First-principles data

CuO4Zn3 (Amm2)
functional: DFT (PBE)
total magnetic moment per atom: 0.1 μ_B/atom

Rb2AgMnF6 (Fm-3m), +0.8% uniaxial strain along [111]
functional: DFT (PBEsol)
mean atomic volume: 16 Å3/atom

AgGaLa2Sb4 (P-4m2)
functional: DFT (PBE)
DOS within ~0.2 eV of EF: 0.423 states/eV per atom

CdCl2-type cadmium dibromide
functional: PBE0@PBE
computed smallest valence-to-conduction band gap at the same k-point: 4.756 eV
measured: band gap = 4.47 eV

wurtzite BP (P63mc)
functional: DFT (PBEsol)
modulus of rigidity (Hill average): 163.8 GPa
aggregate Young's modulus Y (VRH): 371.8 GPa
second-order elastic constant C11: 412.7 GPa
second-order elastic constant C12: 63.33 GPa
second-order elastic constant C13: 28.20 GPa
measured: BP (F-43m): shear modulus = 136 GPa, Young's modulus = 362 GPa (polycrystal, nanoindentation)

Pb2Pd (I4/mcm)
functional: DFT-LDA
DOS within ~0.2 eV of EF: 0.485 states/eV per atom

lead zirconate titanate 50/50 (P4mm), uniaxial [001] strain of -3%, laterally clamped
functional: DFT (PBE)
frequency of the lowest Γ-point optical mode (negative values denote imaginary frequencies): 43.15 1/cm
⟨ε∞⟩: 6.392
mean long-wavelength refractive index: 2.528
optical anisotropy Δn (ne − no): -0.085
measured: PbZr0.5Ti0.5O3 (alloy, P4mm): refractive index = 2.54 (film, ellipsometry at 633 nm); PbZr0.5Ti0.5O3 (perovskite, P4mm): electronic permittivity = 5.64 (film, spectroscopic ellipsometry)

PtNi3GeSi3 (Pm)
functional: PET-OMat-S (machine-learned potential)
frequency of the lowest Γ-point optical mode (negative values denote imaginary frequencies): 105.9 1/cm

C11b AlCr2
functional: DFT (PBEsol)
DOS within ~0.2 eV of EF: 0.856 states/eV per atom
mean magnitude of the group velocity on the Fermi surface: 2.732 10⁵ m/s

ZnO (P42/mnm)
functional: DFT (PBEsol)
computed smallest valence-to-conduction band gap at the same k-point: 0.685 eV
measured: ZnO (adamantine, P63mc): band gap = 3.3 eV (300 K)

AlGaIn2S6 (Cm)
functional: HSE06@PBE
computed smallest valence-to-conduction band gap at the same k-point: 2.573 eV

Hf3Zr2C5 (R-3m)
functional: DFT (PBEsol)
lattice parameter a: 3.275 angstrom
cell length c: 40.11 angstrom
D_calc: 10.40 g/cm³
mean nearest-neighbor separation: 2.313 angstrom
minimum first-shell distance around Hf: 2.305 angstrom
first-shell Hf bond distance (max.): 2.309 angstrom

As2Br2PtZr (Pm)
functional: r²SCAN+rVV10
DOS within ~0.2 eV of EF: 0.213 states/eV per atom

silver(I) nitrite (Imm2), ε_[100] = -1.2%, uniaxial
functional: rev-vdW-DF2
mean atomic volume: 13 Å3/atom
measured: unstrained AgNO2 (Imm2): volume = 14.10 Å³/atom (diffraction)

Mg5Zn3Se6Te2 (P1), P1 order with 58% unlike pairs
functional: PBE0@PBE
computed smallest valence-to-conduction band gap at the same k-point: 3.325 eV

Ba2FeTe3 (P-6)
functional: PET-OMat-S (machine-learned potential)
second-order elastic constant C11: 36.39 GPa
second-order elastic constant C12: 26.24 GPa
second-order elastic constant C13: 11.07 GPa
second-order elastic constant C33: 20.53 GPa
second-order elastic constant C44: -2.88 GPa

metallic silver (Fm-3m)
functional: GFN1-xTB (tight binding)
modulus of rigidity (Hill average): 23.51 GPa
aggregate Young's modulus Y (VRH): 65.95 GPa
second-order elastic constant C11: 132.9 GPa
second-order elastic constant C12: 103.2 GPa
second-order elastic constant C44: 31.99 GPa
measured: shear modulus = 30.3 GPa (293 K, isotropic aggregate), Young's modulus = 82.7 GPa (fcc), C11 = 122 GPa (cubic, single crystal, 298 K, adiabatic), C12 = 93.7 GPa (single crystal, 300 K, adiabatic), C44 = 45.5 GPa (single crystal, 298 K)

Bi2Te3 (R-3m)
functional: PBE+D3(BJ)
lattice parameter a: 4.385 angstrom
cell length c: 30.13 angstrom
D_calc: 7.951 g/cm³
mean nearest-neighbor separation: 3.103 angstrom
minimum first-shell distance around Bi: 3.069 angstrom
first-shell Bi bond distance (max.): 3.238 angstrom
measured: a = 4.395, c = 30.44 Å (tellurobismutite), density = 7.862 g/cm³ (tellurobismuthite, Bi2Te2S type, 298 K, X-ray diffraction)

HSeY (P-6m2), ε_[11-20] = -1.2%, uniaxial
functional: PET-OMAD-S+D3(BJ) (machine-learned potential)
remark: without LO-TO splitting
highest phonon wavenumber at q = 0 (without LO–TO splitting): 1189 1/cm

nickel hexathiohypodiphosphate (C2/m), +1% (001) biaxial strain, out-of-plane dimension fixed
functional: r²SCAN+rVV10
total magnetic moment per atom: 0.0 μ_B/atom

Ge (Pm-3m), at 10 GPa
functional: DFT (PBEsol)
DOS within ~0.2 eV of EF: 0.418 states/eV per atom
mean magnitude of the group velocity on the Fermi surface: 14.95 10⁵ m/s
modulus of rigidity (Hill average): 30.78 GPa
aggregate Young's modulus Y (VRH): 85.33 GPa
second-order elastic constant C11: 264.3 GPa
second-order elastic constant C12: 55.68 GPa
measured: Ge (Fd-3m) at ambient pressure: shear modulus = 54.8 GPa, Young's modulus = 130 GPa

Li (Im-3m)
functional: r²SCAN+D3(BJ)
mean atomic volume: 20 Å3/atom
measured: volume = 21.61 Å³/atom (293 K, diffraction)

AsBaPSn2 (P4mm), P = 3 GPa
functional: DFT (PBEsol)
remark: doubtful
DOS within ~0.2 eV of EF: 0.402 states/eV per atom

palladium monosilicide (Fm-3m), P = 1.5 GPa
functional: WC
remark: doubtful: it includes the strain energy of another functional's geometry
enthalpy relative to the Pnma phase: 471.4 meV/atom